Calculated properties

Calculations on tetragonal barium disilicide (I41/amd, No. 141) with GGA-PBE yield an average volume per atom of 26 Å^3/atom. Experiment gives BaSi2 (P-3m1) a volume of 25.20 Å³/atom (diffraction).
Calculations on Al2PAs (R3m) (+0.75% biaxial strain in the (11-20) plane) with SevenNet-0+D3(BJ) (machine-learned potential) yield an average volume per atom of 22 Å^3/atom.
Calculations on tetragonal cobalt nickel silicide Co3NiSi8 (I4/mmm, No. 139) with GGA-PBE yield an average volume per atom of 13 Å^3/atom.
Calculations on tetragonal arsenic pentafluoride (I4/m, No. 87) (at 2 gigapascals) with LDA yield an average volume per atom of 11 Å^3/atom. When AsF5 (P63/mmc) at ambient pressure is measured, the volume is 15.42 Å³/atom (diffraction).
Calculations on orthorhombic ordered Ge0.5Si0.5O2 (Fmmm, No. 69) with MACE-MPA-0 (machine-learned potential) yield an average volume per atom of 20 Å^3/atom.
With GGA-PBEsol, we obtain for Al4NP2As (Amm2) (at 8 GPa) an average volume per atom of 17 Å^3/atom.
Calculations on 15R-zinc sulphide (at 9 gigapascals) with GGA-PBEsol yield an average volume per atom of 18 Å^3/atom. Measurements on ZnS (15-layer polytype, R3m) at ambient pressure find a volume of 19.85 Å³/atom (diffraction).
With GGA-PBEsol, we obtain for orthorhombic barium bismuth tantalum oxide Ba2BiTaO6 (Amm2, No. 38) an average volume per atom of 17 Å^3/atom.
With r²SCAN, we obtain for alpha-copper indium diselenide an average volume per atom of 25 Å^3/atom. As measured, it has a volume of 24.26 Å³/atom (diffraction).
Calculations on trigonal titanium tin sulfide TiSnS4 (P-3m1, No. 164) (biaxially strained by +1.6% in the (0001) plane) with SevenNet-0+D3(BJ) (machine-learned potential) yield an average volume per atom of 21 Å^3/atom.
With GGA-PBEsol, we obtain for tetragonal rubidium silver copper bromide RbAgCuBr4 (P42/mmc, No. 131) (biaxially strained by +1% in the (100) plane) an average volume per atom of 35 Å^3/atom.
Calculations on monoclinic ordered PtS0.5Se1.5 (P2/m, No. 10) with PBE+D3(BJ) yield an average volume per atom of 19 Å^3/atom.
With PET-MAD-S 1.6 (machine-learned potential), we obtain for trigonal gallium indium arsenide Ga5InAs6 (P3m1, No. 156) an average volume per atom of 24 Å^3/atom.
Calculations on orthorhombic lead calcium hafnium oxide PbCaHf2O6 (Pmm2, No. 25) (at 6 gigapascals) with GGA-PBEsol yield an average volume per atom of 13 Å^3/atom.
With GFN1-xTB (tight binding), we obtain for W3S5Se (Cm) (+1% biaxial strain in the (001) plane) an average volume per atom of 17 Å^3/atom.
Calculations on trigonal PdNiIn3 intermetallic (P3m1, No. 156) with PET-OMAD-S (machine-learned potential) yield an average volume per atom of 19 Å^3/atom.